r²SCAN+D4 gives orthorhombic O$_{6}$UY$_{2}$ (Immm) an average volume per atom of 12.4 Å3/atom.
r2SCAN predicts that PrNi5 (P6/mmm) has an average volume per atom of 13.8 Å3/atom. When PrNi5 (P6/mmm) is measured, the volume is 14.12 Å³/atom (diffraction).
r²SCAN+rVV10 predicts that cubic Cl$_{6}$Cs$_{2}$ErNa (Fm$\bar{3}$m) has an average volume per atom of 29.6 Å3/atom.
r²SCAN+rVV10 predicts that monoclinic Ac$_{3}$B$_{2}$La$_{3}$N$_{7}$ (Cm) has an average volume per atom of 16.5 Å3/atom.
r2SCAN predicts that LuCo3O6 (Pnma) has an average volume per atom of 9.4 Å3/atom.
r2SCAN predicts that orthorhombic Ba$_{3}$CaO$_{12}$Ti$_{4}$ (Amm2) has an average volume per atom of 12.8 Å3/atom.
HSE06 predicts that pre-perovskite O$_{3}$PbTi (I4/m) has an average volume per atom of 14.8 Å3/atom. In experiments on O3PbTi (I4/m), the volume is 14.65 Å³/atom (293 K, diffraction).
r2SCAN predicts that rhombohedral Br$_{3}$LiSr (R3c) has an average volume per atom of 30.1 Å3/atom.